Simulation summary

We ran r2SCAN+rVV10 on orthorhombic sodium yttrium chloride (space group Fddd) and found that its volume is 25 Å³/atom. In the lab, Na3YCl6 (P21/c) shows a volume of 25.23 Å³/atom (293 K, diffraction).
We ran DFT-PBE on hexagonal Lu5In3 (space group P63/mcm) and found that its volume is 27 Å³/atom.
We ran DFT-r2SCAN on tetragonal Ba2Zn3O4Cl2 (space group I4/mmm) and found that its volume is 19 Å³/atom.
We ran DFT-r2SCAN on NaScGe2O6 (space group C2/c) and found that its volume is 12 Å³/atom. As measured, it has a volume of 12.38 Å³/atom (293 K, diffraction).
When trigonal YGaHf2Se6 (space group P-31m) is calculated with r2SCAN+rVV10, the volume is 26 Å³/atom.
We ran HSE06+D3 on trigonal lead dichloride (space group P-3m1) and found that its volume is 30 Å³/atom. When PbCl2 (Pnma) is measured, the volume is 25.91 Å³/atom (diffraction).
We ran DFT-r2SCAN on tetragonal LaRh3Ge (space group P4mm) and found that its volume is 18 Å³/atom.
When MgPdZn2 (space group I4/mmm) is calculated with DFT-r2SCAN, the volume is 15 Å³/atom.
When hexagonal YPtAs (space group P63/mmc) is calculated with DFT-r2SCAN, the volume is 20 Å³/atom.
We ran DFT-r2SCAN on rhombohedral Li3Ba4PdP2 (space group R3m) and found that its volume is 31 Å³/atom.
We ran DFT-r2SCAN on tetragonal PrAlSi (space group I41md) and found that its volume is 22 Å³/atom.
When hexagonal NaBaP (space group P-62m) is calculated with r2SCAN+rVV10, the volume is 28 Å³/atom. When NaBaP (P-62m) is measured, the volume is 28.37 Å³/atom (diffraction).
When cubic Ca6ZrO8 (space group Fm-3m) is calculated with DFT-r2SCAN, the volume is 14 Å³/atom.
We ran DFT-r2SCAN on AgCuZnCl4 (space group Pc) and found that its volume is 24 Å³/atom.
We ran DFT-PBE on rhombohedral SrCu4As2 (space group R-3m) and found that its volume is 17 Å³/atom. When it is measured, the volume is 17.08 Å³/atom (diffraction).
We ran DFT-r2SCAN on tetragonal EuCuSeF (space group P4/nmm) and found that its volume is 18 Å³/atom. Experimentally, EuCuSeF (P4/nmm) has a volume of 18.14 Å³/atom (diffraction).